{"formula": "yttrium scandium indium nitride (YScIn2N4)", "sg": "R-3m", "case": "ε = +1.6% along [0001], all other strain components zero", "xc": "DFT-HSE06", "calculated band gap [eV]": 2.94}
{"formula": "SnPtS3Se", "sg": "Cm", "case": "uniaxially strained by +2% along [001]", "xc": "DD-PBE0", "calculated band gap [eV]": 1.05}
{"formula": "MgCdSTe", "sg": "Pmm2", "case": "-4.5% biaxial strain in the (001) plane", "xc": "DFT-HSE06", "calculated smallest direct gap [eV]": 1.759}
{"formula": "thallium scandium fluoride (TlScF6)", "sg": "R-3", "xc": "DFT-r2SCAN", "remark": "doubtful: two programs disagree under PBEsol", "lattice constant a [Å]": 5.368, "lattice constant c [Å]": 14.72}
{"formula": "L10 NbIr", "case": "+1.6% biaxial (110) strain at constant perpendicular cell length", "xc": "r²SCAN+SOC", "density of states within about 0.2 eV of the Fermi level [states/eV per atom]": 0.831, "mean Fermi velocity [10⁵ m/s]": 5.889}
{"formula": "gallium indium nitride (Ga2In3N5)", "sg": "R3m", "xc": "r²SCAN+D3(BJ)-ATM", "remark": "doubtful: it includes the strain energy of another functional's geometry", "formation energy [eV/atom]": -0.27}
{"formula": "Sn3Se3S2Te", "sg": "P1", "xc": "r²SCAN+rVV10", "remark": "doubtful", "mean electron effective mass [m_e]": 0.33}
{"formula": "cadmium zinc selenide (Cd3ZnSe4)", "sg": "P-43m", "case": "under 10 GPa", "xc": "DFT-r2SCAN", "mean electronic relative permittivity": 6.407, "long-wavelength refractive index (mean over directions)": 2.531, "birefringence (extraordinary less ordinary index)": 0.000}
{"formula": "aluminum nitride", "sg": "R3m", "case": "under 2.5 GPa", "experiment": "AlN (F-43m): smallest direct gap = 5.93 eV (film, spectroscopic ellipsometry)", "xc": "DFT-r2SCAN", "calculated smallest direct gap [eV]": 5.016}
{"formula": "Ca3NSb", "sg": "P63/mmc", "experiment": "Ca3NSb (Pm-3m): volume = 22.87 Å³/atom (diffraction)", "xc": "r²SCAN50", "volume [Å³/atom]": 24.1}
{"formula": "Fr5HCl4", "sg": "I4/m", "xc": "DFT-PBEsol", "remark": "without LO-TO splitting", "highest zone-center phonon frequency [cm-1]": 441}
{"formula": "PtAu5", "sg": "C2/m", "case": "at 12 GPa", "xc": "DFT-r2SCAN", "calculated band gap [eV]": 0.00}
{"formula": "intermetallic Ti5Pd", "sg": "P4/mmm", "xc": "PET-OMAD-S (machine-learned potential)", "remark": "doubtful: it relaxed to a cell whose proportions differ from the given one's by over 8%; without LO-TO splitting", "highest zone-center phonon frequency [cm-1]": 277}
{"formula": "Ga3Al3B2As8", "sg": "R3m", "xc": "HISS+SOC", "calculated band gap [eV]": 0.98}
{"formula": "intermetallic AgCu", "sg": "R-3m", "xc": "DFT-r2SCAN", "phonon-limited resistivity at 300 K [μΩ cm]": 2.9}
{"formula": "cesium beryllium antimonide (Cs4BeSb2)", "sg": "R-3m", "xc": "DFT-HSE06", "volume [Å³/atom]": 51.0}
{"formula": "InAl3Sb2As2", "sg": "R3m", "case": "in the InGa3Sb2As2 lattice", "xc": "DFT-PBEsol", "calculated band gap [eV]": 0.24}
{"formula": "MgAu2SiSe4", "sg": "I-42m", "xc": "DFT-HSE06", "calculated band gap [eV]": 0.81}
{"formula": "Al3PAsSb", "sg": "C2221", "case": "under 1.5 GPa", "xc": "DD-RSH-CAM", "calculated smallest direct gap [eV]": 1.799}
{"formula": "Fr5CuO2Po", "sg": "P4/mmm", "xc": "r²SCAN+rVV10", "remark": "doubtful: the gap is so narrow that the bands may be inverted", "mean electron effective mass [m_e]": 0.37}
{"formula": "ZnGePAs", "sg": "R3m", "xc": "OFR2", "volume [Å³/atom]": 21.1}
{"formula": "yttrium silicide (Y2Si)", "sg": "I4/mcm", "xc": "MACE-MPA-0 (machine-learned potential)", "volume [Å³/atom]": 25.5}
{"formula": "intermetallic MnFe2Co3", "sg": "P2/m", "xc": "optB88-vdW", "remark": "doubtful: it includes the strain energy of another functional's geometry", "formation energy [eV/atom]": 0.06}
{"formula": "intermetallic MgScAu2", "sg": "Fm-3m", "xc": "SevenNet-l3i5 (machine-learned potential)", "volume [Å³/atom]": 18.9}